Computed values

formula; symmetry; method; result; experiment
rhombohedral perovskite CsGeI3; -; r2SCAN+D4; "cell length a 8.386 Å; c-axis length 10.688 Å"; a = 8.358, c = 10.61 Å (293 K, diffraction)
MgS; F-43m, No. 216; PBE; cell length a 5.700 Å; a = 5.62 Å (zincblende)
B2BaCuO5; C2, No. 5; r2SCAN0; "cell length a 6.461 Å; b-axis lattice constant 9.133 Å; c-axis length 3.985 Å; lattice angle β 96.09 deg"; a = 6.485, b = 9.165, c = 3.971 Å (on the paper's own axes)
Cl3Ga; C2/m, No. 12; vdW-DF-cx; "cell length a 12.127 Å; b-axis lattice constant 6.945 Å; c-axis length 7.142 Å; lattice angle β 126.23 deg"; -